First-principles data

## AgAlNiTi (P4mm)
PBE results
volume: 14.9 Å^3/atom

## L12 Al$_3$Sc
PBE results
volume: 17.3 Å^3/atom

## GaSb, (001) plane strained biaxially by -2%
PBEsol results
volume: 27.8 Å^3/atom

## GeSi$_2$Sn (P$\bar{4}$m2), (001) plane strained biaxially by -2%
WC results
volume: 24.0 Å^3/atom

## δ′-NbN (P63/mmc), -1% biaxial strain in the (0001) plane
PBE results
volume: 10.7 Å^3/atom
measured: unstrained NbN (P63/mmc): volume = 10.55 Å³/atom (diffraction)

## AlAs$_2$B (R3m), (0001) plane strained biaxially by -0.75%
PET-OMAD-S (machine-learned potential) results
volume: 18.0 Å^3/atom

## Li$_5$Zr$_2$ (R$\bar{3}$m)
LDA results
volume: 18.3 Å^3/atom

## Ge$_4$MoNb (P4/mmm)
WC results
volume: 15.5 Å^3/atom

## CdHgSeTe (R3m)
PET-OMAD-S (machine-learned potential) results
volume: 31.4 Å^3/atom

## Al, (001) plane strained biaxially by +1.5%
PET-MAD-S 1.6 (machine-learned potential) results
volume: 16.1 Å^3/atom
measured: unstrained Al (Fm-3m): volume = 16.41 Å³/atom (diffraction)

## A15 V3Ir (Pm-3n)
SevenNet-0 (machine-learned potential) results
volume: 13.7 Å^3/atom
measured: volume = 13.70 Å³/atom (diffraction)

## AlB2-type B$_2$Y
PBE results
volume: 12.1 Å^3/atom
measured: volume = 11.98 Å³/atom (diffraction)

## A15 SbTa$_3$
rev-vdW-DF2 results
volume: 18.3 Å^3/atom
measured: volume = 18.24 Å³/atom (diffraction)

## C$_2$SiTi (P$\bar{4}$m2), (110) plane strained biaxially by -1%
LDA results
volume: 11.3 Å^3/atom

## rock-salt CTa
PET-OMat-S (machine-learned potential) results
volume: 11.2 Å^3/atom
measured: volume = 11.04 Å³/atom (diffraction)

## cubic diamond (C)
PBE results
volume: 5.7 Å^3/atom
measured: volume = 5.67 Å³/atom (diffraction)

## D022 VAl3 (I4/mmm), at 3 GPa
LDA results
volume: 13.8 Å^3/atom

## defect chalcopyrite Ga$_2$Se$_4$Zn
PBEsol results
volume: 23.5 Å^3/atom

## MgO$_4$Sr$_3$ (Pm$\bar{3}$m)
rigid-ion Morse (force field) results
volume: 15.6 Å^3/atom

## hexagonal CdTe, 3 GPa
r²SCAN results
volume: 33.1 Å^3/atom
measured: CdTe (F-43m) at ambient pressure: volume = 34.01 Å³/atom (diffraction)

## AsB$_2$Sb (R3m), 2 GPa
PBEsol results
volume: 15.5 Å^3/atom

## AlN, +1.2% axial strain in the [1$\bar{1}$00] direction
MEAM (force field) results
volume: 10.5 Å^3/atom
measured: unstrained AlN (P63mc): volume = 10.43 Å³/atom (diffraction)

## C$_2$Ca-I (I4/mmm), -1.5% axial strain in the [110] direction
PBEsol+D3 results
volume: 15.2 Å^3/atom
measured: unstrained C2Ca (P-1): volume = 16.32 Å³/atom (diffraction)

## CdZn2Se2Te (P3m1)
Stillinger-Weber (force field) results
volume: 26.2 Å^3/atom